Calculated properties

monoclinic AlI3 (No. 14) by rVV10 => formation energy -0.6 eV per atom [experimental value: formation enthalpy = -309 kJ/mol, or -0.801 eV/atom (298 K)]
orthorhombic LaRhO3 (No. 62) by revTPSS => formation energy -2.2 eV per atom
monoclinic GaCl3 (No. 12) by B3LYP (remark: it relaxed far from the starting structure) => formation energy -1.3 eV per atom [experimental value: formation enthalpy = -525 kJ/mol (298 K, thermochemical tables)]
CoSn-type RhPb by HSEsol => formation energy -0.3 eV per atom [experimental value: formation enthalpy = -33 kJ/mol, or -0.171 eV/atom (high-temperature direct synthesis calorimetry)]
alpha-ThC2 (C2/c) by optB88-vdW => formation energy -0.4 eV per atom [experimental value: formation enthalpy = -117.2 kJ/mol, or -0.4049 eV/atom (monoclinic, 298 K)]
B2 ZrCo (No. 221) by HSE => formation energy -0.4 eV per atom [experimental value: formation enthalpy = -71.6 kJ/mol (298 K, direct synthesis calorimetry)]
scacchite (MnCl2) (R-3m) by LDA => formation energy -1.0 eV per atom [experimental value: formation enthalpy = -115.2 kcal/mol, or -1.665 eV/atom (CdCl2 type, 298 K)]
rhombohedral K2Ca(CO3)2 (No. 166) by revPBE+D3 => formation energy -2.0 eV per atom
orthorhombic TmFeO3 by RPBE => formation energy -2.3 eV per atom
Heusler Rh2MnGe (No. 225) by revPBE => formation energy -0.5 eV per atom
CsCl-type CsI by PET-OMat (a learned potential that was trained on PBE), at its own relaxed structure and not DFT's => formation energy -1.5 eV per atom [experimental value: formation enthalpy = -342 kJ/mol]
monoclinic TiCl4 (No. 14) by HSE06+D3 => formation energy -1.7 eV per atom
monticellite (CaMgSiO4) (Pnma) by PBE+D3 => formation energy -3.0 eV per atom [experimental value: formation enthalpy = -2251 kJ/mol (monticellite, 298 K)]
Ce7Ni3 (P63mc) by PBE+D3 (remark: it relaxed far from the starting structure) => formation energy -0.1 eV per atom
Na3Li(SO4)2·6H2O (R3c) by optB86b-vdW => formation energy -1.4 eV per atom
wurtz-stannite Cu2CdSiS4 by rVV10 => formation energy -0.5 eV per atom
CsNbB2O6 (Pmn21) by r²SCANh => formation energy -2.7 eV per atom
orthorhombic CsTmZnTe3 (No. 63) by GGA-PBE => formation energy -1.1 eV per atom
antifluorite Rb2S (No. 225) by vdW-DF2 => formation energy -1.2 eV per atom [experimental value: formation enthalpy = -83.2 kcal/mol (298 K)]
tetragonal ZnSnSb2 (No. 122) by PBE0 => formation energy -0.1 eV per atom
wurtzite CuH by LDA => formation energy 0.0 eV per atom [experimental value: formation enthalpy = 5.1 kcal/mol (298 K)]
NiAs-type PtSn (P63/mmc) by MS2 => formation energy -0.6 eV per atom [experimental value: formation enthalpy = -117.2 kJ/mol (298 K, direct calorimetry)]
cubic CeIn3 (No. 221) by optB86b-vdW => formation energy -0.4 eV per atom [experimental value: formation enthalpy = -47.88 kcal/mol (AuCu3 type, 298 K, DTA)]
rhombohedral CsIO3 (No. 160) by rVV10 => formation energy -1.1 eV per atom [experimental value: CsIO3 (phase not stated): formation enthalpy = -526.3 kJ/mol (298 K)]
Dy2O3 (Ia-3) by GGA-PBEsol => formation energy -3.7 eV per atom [experimental value: formation enthalpy = -1863.1 kJ/mol (298 K)]
β-BeI2 by MS2 => formation energy -0.6 eV per atom [experimental value: BeI2 (phase not stated): formation enthalpy = -192.5 kJ/mol, or -0.665 eV/atom (298.15 K)]
monoclinic WO2 by revTPSS => formation energy -1.9 eV per atom [experimental value: formation enthalpy = -134 kcal/mol]
NaBrO3 (P213) by rVV10 => formation energy -0.7 eV per atom [experimental value: formation enthalpy = -334.1 kJ/mol (298.15 K, National Bureau of Standards evaluation of thermochemical measurements)]
Magnéli phase W10O29 by rev-vdW-DF2 => formation energy -2.3 eV per atom [experimental value: formation enthalpy = -16200 kJ/mol for W20O58 (monoclinic)]
monoclinic Tl2CeP2S7 (No. 14) by MS2 => formation energy -0.8 eV per atom
orthorhombic KVO3 (No. 57) by GGA-PBEsol => formation energy -2.4 eV per atom [experimental value: formation enthalpy = -1170 kJ/mol (orthorhombic)]
LBO (LiB3O5) (Pna21) by r²SCAN+D4 => formation energy -2.6 eV per atom [experimental value: formation enthalpy = -1113.7 kcal/mol for Li2B6O10 (polycrystal, 298 K, solution calorimetry)]